Q: What does r²SCAN give for Co<sub>7</sub>Mn [I4/mmm] (remark: doubtful: it includes the strain energy of another functional's geometry)?
A: The ΔE<sub>f</sub> is -0.07 eV/atom.

Q: What does HSE06 give for Li<sub>3</sub>PtNb<sub>2</sub> [Pmm2] (remark: doubtful: it includes the strain energy of another functional's geometry)?
A: The ΔE<sub>f</sub> is 0.13 eV/atom.

Task: estimate the RPA@r2SCAN result for Ag<sub>7</sub>Zn [Fm-3m] (remark: doubtful: it includes the strain energy of another functional's geometry).
Answer: ΔE<sub>f</sub> -0.02 eV/atom

Task: estimate the r²SCAN result for AlPtNiRu [F-43m].
Answer: ΔE<sub>f</sub> -0.19 eV/atom

Q: What does SevenNet-l3i5 (machine-learned potential) give for AuNi<sub>3</sub>Hf<sub>4</sub> [Pm]?
A: The ΔE<sub>f</sub> is -0.49 eV/atom.

Task: estimate the optB88-vdW result for In<sub>4</sub>Au<sub>5</sub>Ni [C2/m] (remark: doubtful: it includes the strain energy of another functional's geometry).
Answer: ΔE<sub>f</sub> -0.15 eV/atom

Task: estimate the optPBE-vdW result for Ni<sub>4</sub>PdCo<sub>2</sub>Fe [P-4m2] (remark: doubtful: it includes the strain energy of another functional's geometry).
Answer: ΔE<sub>f</sub> 0.02 eV/atom

Task: estimate the vdW-DF2 result for AlGeSb [P-3m1].
Answer: ΔE<sub>f</sub> -0.14 eV/atom

Task: estimate the PET-OMat-S (machine-learned potential) result for Pd3Zn [Fm-3m].
Answer: ΔE<sub>f</sub> -0.31 eV/atom

Q: What does MACE-MPA-0 (machine-learned potential) give for CrRb<sub>3</sub>H<sub>6</sub> [Fm-3m]?
A: The ΔE<sub>f</sub> is -0.19 eV/atom.

Task: estimate the RPA@r2SCAN result for NiNbSi [Imma].
Answer: ΔE<sub>f</sub> -0.62 eV/atom

Q: What does N12 give for Y6IrSe12 [R-3] (remark: doubtful: it includes the strain energy of another functional's geometry)?
A: The ΔE<sub>f</sub> is -1.25 eV/atom.

Q: What does r2SCAN+D3(BJ) give for ordered Hf<sub>0.6</sub>Zr<sub>0.4</sub>S<sub>0.2</sub>Se<sub>1.8</sub> [P3m1]?
A: The ΔE<sub>f</sub> is -1.60 eV/atom.

Task: estimate the r²SCAN result for AgAu2In [Cmc21].
Answer: ΔE<sub>f</sub> -0.09 eV/atom

Task: estimate the BEEF-vdW result for CuAu<sub>2</sub>Y<sub>3</sub>Mg<sub>3</sub> [P-62m] (remark: doubtful: it includes the strain energy of another functional's geometry).
Answer: ΔE<sub>f</sub> -0.51 eV/atom

Task: estimate the r²SCAN result for ordered CdSiP<sub>0.5</sub>As<sub>1.5</sub> [Cm] (P1 order with 50% unlike pairs).
Answer: ΔE<sub>f</sub> -0.12 eV/atom

Task: estimate the PBEsol result for BiGa<sub>2</sub>Ag<sub>3</sub>Se<sub>6</sub> [C2/m].
Answer: ΔE<sub>f</sub> -0.28 eV/atom

Task: estimate the MACE-MPA-0 (machine-learned potential) result for Ir<sub>6</sub>ZrHf<sub>2</sub>Sc<sub>3</sub> [Cmmm] (remark: doubtful: it relaxed to a cell whose proportions differ from the given one's by over 8%).
Answer: ΔE<sub>f</sub> -0.96 eV/atom

Q: What does PBEsol give for Pt<sub>4</sub>GeTe<sub>5</sub> [R-3m]?
A: The ΔE<sub>f</sub> is -0.16 eV/atom.

Task: estimate the PBEsol result for ordered Si<sub>2</sub>Se<sub>2.5</sub>S<sub>0.5</sub> [C2/m].
Answer: ΔE<sub>f</sub> -0.24 eV/atom

Task: estimate the LDA result for Mg3ZnO4 [Cmmm] (remark: doubtful: it includes the strain energy of another functional's geometry).
Answer: ΔE<sub>f</sub> -2.75 eV/atom

Task: estimate the PET-OMat-S (machine-learned potential) result for Sn<sub>5</sub>Ti<sub>3</sub> [Pmmm].
Answer: ΔE<sub>f</sub> -0.10 eV/atom

Task: estimate the WC result for WScN<sub>3</sub> [Pmc2<sub>1</sub>] (remark: doubtful: it includes the strain energy of another functional's geometry).
Answer: ΔE<sub>f</sub> -1.22 eV/atom

Task: estimate the PBEsol result for NiPtFe [Amm2].
Answer: ΔE<sub>f</sub> -0.15 eV/atom

Q: What does r²SCAN give for Mg6RhPt5 [Cmmm]?
A: The ΔE<sub>f</sub> is -0.87 eV/atom.

Task: estimate the HSE06 result for Ag<sub>4</sub>NiMgSi<sub>2</sub>S<sub>8</sub> [Amm2] (remark: doubtful: it includes the strain energy of another functional's geometry).
Answer: ΔE<sub>f</sub> -0.62 eV/atom

Experiment gives TiS2 (P-3m1) a formation enthalpy of -407 kJ/mol (powder, thermochemical tables of Kubaschewski et al.).
Q: What does r2SCAN+D3(BJ) give for TiS<sub>2</sub> (titanium disulfide) [P6<sub>3</sub>/mmc]?
A: The ΔE<sub>f</sub> is -1.41 eV/atom.

Q: What does SevenNet-l3i5 (machine-learned potential) give for ZnCuP<sub>2</sub>O<sub>7</sub> [C2/c]?
A: The ΔE<sub>f</sub> is -1.76 eV/atom.

Q: What does optB88-vdW give for MgCa<sub>3</sub>C<sub>6</sub> [Pm] (remark: doubtful: it includes the strain energy of another functional's geometry)?
A: The ΔE<sub>f</sub> is -0.24 eV/atom.

Task: estimate the PET-OMat-S (machine-learned potential) result for FeV<sub>3</sub> [Pm-3n].
Answer: ΔE<sub>f</sub> -0.17 eV/atom

Task: estimate the LDA result for TaNbCo5Ni [P4/mmm].
Answer: ΔE<sub>f</sub> -0.31 eV/atom

Q: What does r2SCAN+rVV10 give for PdSiS<sub>2</sub>Te [C2/m]?
A: The ΔE<sub>f</sub> is -0.51 eV/atom.